Simulation summary

Nb2Ti (space group P-3m1, #164)
functional: r2SCAN+rVV10
bulk modulus: 146 GPa

VKCl6(1 0 0) slab (space group I-4, #82)
functional: r2SCAN+rVV10
surface energy: 0.1 J/m2

TaGeSi (space group I4mm, #107)
functional: the RPA on formation and cohesion (on r2SCAN's orbitals)
formation energy by the RPA: -0.25 eV per atom
cohesive energy by the RPA: 5.72 eV per atom

Mg3V2O8 (space group Cmce)
functional: DFT-HSE06
calculated band gap: 5.1 eV
experiment: optical gap 3.85 eV (fundamental absorption boundary, optical absorption)

ordered Cs0.5Rb0.5Sn0.5Si0.5Te2 (space group P21/c, #14)
functional: r2SCAN+rVV10
net moment: 0.0 μB/atom

BeZnSi2N4 (space group Pc, #7)
functional: DFT-r2SCAN
bulk modulus: 221 GPa

VRuO4 (space group P21, #4)
functional: DFT-r2SCAN
net moment: 0.0 μB/atom

Ta3LaO9 (space group Pnma, #62)
functional: DFT-r2SCAN
density: 8.65 g/cm³
energy above competing phases: -3 meV/atom
cohesive energy: 7.42 eV/atom

Ag6Al7O12 (space group P-31m)
functional: DFT-r2SCAN
density: 6.27 g/cm³
cohesive energy: 5.35 eV/atom
states at Fermi level: 0.054 per eV per atom

ZnRb2GeTe4 (space group C2/c, #15)
functional: r2SCAN+rVV10
density: 4.62 g/cm³
energy above competing phases: 14 meV/atom
cohesive energy: 2.89 eV/atom

In5As3Se3(1 0 0) slab (space group Pmm2, #25)
functional: r2SCAN+rVV10
surface energy: 0.6 J/m2

PbTi2Hf3B8 (space group P-6m2, #187)
functional: DFT-r2SCAN
phonon-limited resistivity at 300 K along the best direction: 9.10 μΩ cm
ratio of the highest to the lowest resistivity by direction: 2.08
phonon-limited resistivity at 77 K by Ziman's formula in r2SCAN: 1.20 μΩ cm
rise of the phonon-limited resistivity with temperature at 300 K in r2SCAN: 0.445 % per K
Drude lifetime of the electrons at 300 K in r2SCAN: 32.3 fs
plasma energy in r2SCAN: 3.71 eV

ordered CuAlTe1.5Se0.5 (space group C2, #5)
functional: DFT-HSE06
calculated least direct gap: 2.05 eV

Cd2SrSb2 (space group Pnma, #62)
functional: r2SCAN+rVV10
density: 6.16 g/cm³
energy above competing phases: 84 meV/atom
cohesive energy: 2.59 eV/atom

Ba2N (space group I4/mcm, #140)
functional: r2SCAN+rVV10
bulk modulus: 12 GPa
experiment: Ba2N (R-3m): bulk modulus 21 GPa (synchrotron powder XRD in a diamond-anvil cell at room temperature)

PdKRbP2 (space group Cmc21, #36)
functional: TASK
calculated excess of the least direct gap over the band gap in TASK: 0.20 eV